DFT results

Compound; Space group; observed; Theory; Result
Co₂Ge₃Te₃; R-3; -; r²SCAN+rVV10; "electron density-of-states effective mass 1.28 m₀; minimum directional electron effective mass 0.73 m₀; electron effective mass in the heaviest direction 0.78 m₀; interband spacing to the next-higher band at the electron band edge 0.00 eV; valence-band DOS effective mass 0.14 m₀; minimum eigenvalue of the hole effective-mass tensor 0.15 m₀"
chromium sulfide chloride; Pmmn; -; r²SCAN+rVV10; "electron density-of-states effective mass 2.71 m₀; minimum directional electron effective mass 0.19 m₀; electron effective mass in the heaviest direction 39.06 m₀; interband spacing to the next-higher band at the electron band edge 0.10 eV; valence-band DOS effective mass 0.78 m₀; minimum eigenvalue of the hole effective-mass tensor 0.42 m₀"
In3AlO6; R3; -; r2SCAN; "electron density-of-states effective mass 0.24 m₀; minimum directional electron effective mass 0.24 m₀; electron effective mass in the heaviest direction 0.25 m₀; interband spacing to the next-higher band at the electron band edge 3.50 eV; valence-band DOS effective mass 12.89 m₀; minimum eigenvalue of the hole effective-mass tensor 2.58 m₀"
potassium orthovanadate; I-42m; -; r2SCAN; "electron density-of-states effective mass 2.59 m₀; minimum directional electron effective mass 2.46 m₀; electron effective mass in the heaviest direction 3.65 m₀; interband spacing to the next-higher band at the electron band edge 0.22 eV; valence-band DOS effective mass 11.30 m₀; minimum eigenvalue of the hole effective-mass tensor 3.54 m₀"
ordered Ba₀.₅Sr₀.₅O; R-3m; -; r2SCAN; "electron density-of-states effective mass 1.222 m₀; minimum directional electron effective mass 0.512 m₀; electron effective mass in the heaviest direction 0.558 m₀; interband spacing to the next-higher band at the electron band edge 3.40 eV; valence-band DOS effective mass 6.764 m₀; minimum eigenvalue of the hole effective-mass tensor 1.899 m₀"
lead metavanadate; R3m; -; r2SCAN; "electron density-of-states effective mass 4.94 m₀; minimum directional electron effective mass 1.46 m₀; electron effective mass in the heaviest direction 1.80 m₀; interband spacing to the next-higher band at the electron band edge 0.21 eV; valence-band DOS effective mass 6.52 m₀; minimum eigenvalue of the hole effective-mass tensor 0.94 m₀"
GaSeBr; Pnma; -; r²SCAN+rVV10; "electron density-of-states effective mass 0.31 m₀; minimum directional electron effective mass 0.21 m₀; electron effective mass in the heaviest direction 0.41 m₀; interband spacing to the next-higher band at the electron band edge 0.60 eV; valence-band DOS effective mass 2.98 m₀; minimum eigenvalue of the hole effective-mass tensor 0.57 m₀"
La2NiMnO6; I4/m; -; r²SCAN+U; "electron density-of-states effective mass 1.23 m₀; smallest vertical gap to the next band up among states near the conduction band edge 1.34 eV; minimum directional electron effective mass 0.90 m₀; electron effective mass in the heaviest direction 1.33 m₀; interband spacing to the next-higher band at the electron band edge 1.59 eV; valence-band DOS effective mass 2.97 m₀"
příbramite (CuSbSe2); Pnma; -; r²SCAN+D4; "electron density-of-states effective mass 1.52 m₀; smallest vertical gap to the next band up among states near the conduction band edge 0.00 eV; minimum directional electron effective mass 0.38 m₀; electron effective mass in the heaviest direction 0.81 m₀; interband spacing to the next-higher band at the electron band edge 0.00 eV; valence-band DOS effective mass 3.28 m₀"
AlPbI₅; I-4; -; r²SCAN+rVV10; "electron density-of-states effective mass 2.88 m₀; minimum directional electron effective mass 0.08 m₀; electron effective mass in the heaviest direction 11.75 m₀; interband spacing to the next-higher band at the electron band edge 0.34 eV; valence-band DOS effective mass 3.12 m₀; minimum eigenvalue of the hole effective-mass tensor 0.12 m₀"
FeNaSe₂; I-42d; -; r²SCAN+rVV10; "electron density-of-states effective mass 1.68 m₀; minimum directional electron effective mass 1.84 m₀; electron effective mass in the heaviest direction 2.30 m₀; interband spacing to the next-higher band at the electron band edge 0.21 eV; valence-band DOS effective mass 3.14 m₀; minimum eigenvalue of the hole effective-mass tensor 0.84 m₀"
InCrHf2Se6; R-3; -; r2SCAN; "electron density-of-states effective mass 1.06 m₀; minimum directional electron effective mass 0.46 m₀; electron effective mass in the heaviest direction 1.28 m₀; interband spacing to the next-higher band at the electron band edge 1.05 eV; valence-band DOS effective mass 0.98 m₀; minimum eigenvalue of the hole effective-mass tensor 0.45 m₀"
SnHfTl₂Se₄; C2/c; -; r²SCAN+rVV10; "electron density-of-states effective mass 0.32 m₀; minimum directional electron effective mass 0.20 m₀; electron effective mass in the heaviest direction 0.47 m₀; interband spacing to the next-higher band at the electron band edge 0.84 eV; valence-band DOS effective mass 0.38 m₀; minimum eigenvalue of the hole effective-mass tensor 0.25 m₀"
zinc thioaluminate; Fd-3m; -; r²SCAN+rVV10; "electron density-of-states effective mass 0.89 m₀; minimum directional electron effective mass 0.43 m₀; electron effective mass in the heaviest direction 0.43 m₀; interband spacing to the next-higher band at the electron band edge 0.00 eV; valence-band DOS effective mass 5.57 m₀; minimum eigenvalue of the hole effective-mass tensor 0.73 m₀"
ScAuO₂; P6₃/mmc; -; r2SCAN; "electron density-of-states effective mass 1.11 m₀; minimum directional electron effective mass 0.34 m₀; electron effective mass in the heaviest direction 1.56 m₀; interband spacing to the next-higher band at the electron band edge 1.27 eV; valence-band DOS effective mass 3.43 m₀; minimum eigenvalue of the hole effective-mass tensor 0.51 m₀"
MnBiTe₂I; P3m1; -; r²SCAN+rVV10; "electron density-of-states effective mass 0.91 m₀; minimum directional electron effective mass 0.25 m₀; electron effective mass in the heaviest direction 1.45 m₀; interband spacing to the next-higher band at the electron band edge 0.22 eV; valence-band DOS effective mass 4.44 m₀; minimum eigenvalue of the hole effective-mass tensor 0.89 m₀"
thallium antimony sulfide; Cm; -; r²SCAN+rVV10; "electron density-of-states effective mass 0.38 m₀; minimum directional electron effective mass 0.17 m₀; electron effective mass in the heaviest direction 0.23 m₀; interband spacing to the next-higher band at the electron band edge 1.29 eV; valence-band DOS effective mass 0.20 m₀; minimum eigenvalue of the hole effective-mass tensor 0.18 m₀"
delta-yttrium(III) sulfide; -; -; r2SCAN; "electron density-of-states effective mass 0.88 m₀; minimum directional electron effective mass 0.40 m₀; electron effective mass in the heaviest direction 3.82 m₀; interband spacing to the next-higher band at the electron band edge 0.23 eV; valence-band DOS effective mass 1.19 m₀; minimum eigenvalue of the hole effective-mass tensor 0.99 m₀"
HfNbHS4; P3m1; -; r²SCAN+D4; "electron density-of-states effective mass 3.17 m₀; smallest vertical gap to the next band up among states near the conduction band edge 1.06 eV; minimum directional electron effective mass 0.35 m₀; interband spacing to the next-higher band at the electron band edge 1.20 eV; valence-band DOS effective mass 1.60 m₀; minimum VB1–VB2 splitting over states near the VBM 0.00 eV"
elpasolite Cs2KScCl6; Fm-3m; -; r²SCAN+rVV10; "electron density-of-states effective mass 10.72 m₀; minimum directional electron effective mass 3.44 m₀; electron effective mass in the heaviest direction 3.44 m₀; interband spacing to the next-higher band at the electron band edge 0.29 eV; valence-band DOS effective mass 10.43 m₀; minimum eigenvalue of the hole effective-mass tensor 3.00 m₀"
SiTe2; I-42d; -; r²SCAN+rVV10; "electron density-of-states effective mass 0.73 m₀; minimum directional electron effective mass 0.43 m₀; electron effective mass in the heaviest direction 0.55 m₀; interband spacing to the next-higher band at the electron band edge 0.12 eV; valence-band DOS effective mass 0.51 m₀; minimum eigenvalue of the hole effective-mass tensor 0.36 m₀"
Ag3IrNb2S6; R-3m; -; r²SCAN+rVV10; "electron density-of-states effective mass 4.22 m₀; minimum directional electron effective mass 0.37 m₀; electron effective mass in the heaviest direction 0.65 m₀; interband spacing to the next-higher band at the electron band edge 0.77 eV; valence-band DOS effective mass 2.12 m₀; minimum eigenvalue of the hole effective-mass tensor 0.43 m₀"
CdLi₂GeO₄; I-4; -; r2SCAN; "electron density-of-states effective mass 0.41 m₀; minimum directional electron effective mass 0.41 m₀; electron effective mass in the heaviest direction 0.42 m₀; interband spacing to the next-higher band at the electron band edge 3.82 eV; valence-band DOS effective mass 6.37 m₀; minimum eigenvalue of the hole effective-mass tensor 2.01 m₀"
AuAgCs₂Cl₆; I4/mmm; -; r²SCAN+rVV10; "electron density-of-states effective mass 2.42 m₀; minimum directional electron effective mass 0.27 m₀; interband spacing to the next-higher band at the electron band edge 3.89 eV; valence-band DOS effective mass 1.37 m₀; minimum eigenvalue of the hole effective-mass tensor 0.46 m₀; maximum eigenvalue of the hole effective-mass tensor 0.50 m₀"
CdIBr; Pmmn; -; r²SCAN+D4; "electron density-of-states effective mass 0.29 m₀; smallest vertical gap to the next band up among states near the conduction band edge 1.13 eV; minimum directional electron effective mass 0.27 m₀; electron effective mass in the heaviest direction 0.32 m₀; interband spacing to the next-higher band at the electron band edge 1.33 eV; valence-band DOS effective mass 5.30 m₀"
Ba2TiSnO6; Fm-3m; -; r2SCAN; "electron density-of-states effective mass 9.589 m₀; minimum directional electron effective mass 3.56 m₀; electron effective mass in the heaviest direction 3.56 m₀; interband spacing to the next-higher band at the electron band edge 0.06 eV; valence-band DOS effective mass 6.495 m₀; minimum eigenvalue of the hole effective-mass tensor 1.905 m₀"
RbSb; P2₁2₁2₁; -; r²SCAN+rVV10; "electron density-of-states effective mass 0.53 m₀; minimum directional electron effective mass 0.25 m₀; electron effective mass in the heaviest direction 1.13 m₀; interband spacing to the next-higher band at the electron band edge 0.59 eV; valence-band DOS effective mass 1.63 m₀; minimum eigenvalue of the hole effective-mass tensor 0.42 m₀"
AlYGeO₅; Pbam; -; r2SCAN; "electron density-of-states effective mass 0.51 m₀; minimum directional electron effective mass 0.48 m₀; electron effective mass in the heaviest direction 0.56 m₀; interband spacing to the next-higher band at the electron band edge 0.52 eV; valence-band DOS effective mass 11.67 m₀; minimum eigenvalue of the hole effective-mass tensor 3.62 m₀"
Li3AgBr4; Pm-3m; -; r²SCAN+rVV10; "electron density-of-states effective mass 0.28 m₀; minimum directional electron effective mass 0.28 m₀; electron effective mass in the heaviest direction 0.28 m₀; interband spacing to the next-higher band at the electron band edge 2.10 eV; valence-band DOS effective mass 3.28 m₀; minimum eigenvalue of the hole effective-mass tensor 0.58 m₀"
zinc selenide; -; electron mass 0.13 m_e, hole mass 0.6 m_e (zincblende); r2SCAN; "electron density-of-states effective mass 0.129 m₀; minimum directional electron effective mass 0.134 m₀; electron effective mass in the heaviest direction 0.134 m₀; interband spacing to the next-higher band at the electron band edge 4.45 eV; valence-band DOS effective mass 1.967 m₀; minimum eigenvalue of the hole effective-mass tensor 0.652 m₀"
silver aluminium sulfide; P3m1; -; r2SCAN; "electron density-of-states effective mass 0.31 m₀; minimum directional electron effective mass 0.20 m₀; electron effective mass in the heaviest direction 0.33 m₀; interband spacing to the next-higher band at the electron band edge 3.03 eV; valence-band DOS effective mass 3.66 m₀; minimum eigenvalue of the hole effective-mass tensor 0.83 m₀"
bismuth sulfochloride; Pnma; -; r2SCAN; "electron density-of-states effective mass 1.93 m₀; smallest principal electron effective mass from r2SCAN 0.32 m₀; electron effective mass in the heaviest direction 1.85 m₀; interband spacing to the next-higher band at the electron band edge 0.15 eV; valence-band DOS effective mass 2.67 m₀; minimum eigenvalue of the hole effective-mass tensor 1.49 m₀"